Calculated properties

compound, symmetry, system, functional, remark, result, lab value
Sc2CO, R-3m, -, DFT-r2SCAN, -, lattice constant a 3.243 Å; lattice constant c 15.88 Å; density 4.061 g/cm³; mean distance to the nearest neighbour 2.277 Å; shortest distance between two atoms 2.260 Å, -
WMoGeSi3, "P4mm, tetragonal", "Pb_Mo, 1 out of 4", MS2, -, density of states within about 0.4 eV of the Fermi level 0.329 states/eV per atom, -
AgZr2, "I4/mmm, tetragonal", -, PET-OMAD-S (machine-learned potential), -, volume 20.5 Å³ per atom, volume 21.08 Å³/atom (diffraction)
W2GeSiO8, Pmmm, "neutral O vacancy (next to 2 Si), 36-atom cell, from the pure elements", DFT-PBE, -, defect formation energy 5.24 eV, -
ordered Mg0.5Zn0.5O(110), "P4/mmm, tetragonal", slab thickness = 17.0 Å, DFT-PBEsol, -, electron affinity 3.21 eV, -
TiAlO3, "R-3, rhombohedral", "Sn_Ti, 1 out of 8", DFT-r2SCAN, doubtful: it includes the strain energy of another functional's geometry, substitution energy 4.82 eV, -
rock-salt HfN, Fm-3m, "(110) surface, 9.5 Å film", WC, doubtful: it includes the strain energy of another functional's geometry, surface energy 3.04 J/m², -
LaCoAl4(001), "Pmma, orthorhombic", slab thickness = 6.9 Å, DFT-PBEsol, -, mean distance to the nearest neighbour 2.554 Å; distance between the film's outermost nuclei 5.235 Å; shortest distance between two atoms 2.293 Å, -
ordered Si0.125Ge0.875, "P3m1, trigonal", "neutral Si_Ge (site 7 of 7), 32-atom cell, Ge-rich growth conditions", PBE+D2, doubtful: it includes the strain energy of another functional's geometry, defect formation energy -0.12 eV, -
Au5CuSn6, "R-3, rhombohedral", -, optB86b-vdW, -, density of states within about 0.4 eV of the Fermi level 0.350 states/eV per atom, -
tetragonal zircon BiVO4(110), -, slab thickness = 7.7 Å, DFT-HSE06, -, electron affinity 4.90 eV, -
BiSbI6, -, sheet, DFT (LDA), -, electron affinity 4.06 eV, -
CaPtGa(010), "Pnma, orthorhombic", slab thickness = 8.8 Å, DFT (LDA), -, density of states within about 0.2 eV of the Fermi level 0.562 states/eV per atom, -
ZnAl3C3(11-20), "R3m, rhombohedral", slab thickness = 8.4 Å, DFT-r2SCAN, doubtful: it includes the strain energy of another functional's geometry, surface energy 1.93 J/m², -
L12 Fe3Pd, -, -, WC, -, density of states within about 0.2 eV of the Fermi level 1.156 states/eV per atom; mean Fermi velocity 3.039 10⁵ m/s; spin polarisation near the Fermi level -71.95 %; largest spin moment on one atom 2.760 μB, -
ordered Hf0.5Ti0.5O2(100), "C2/m, monoclinic", slab thickness = 12.1 Å, DFT-HSE06, -, ionization potential 8.45 eV, -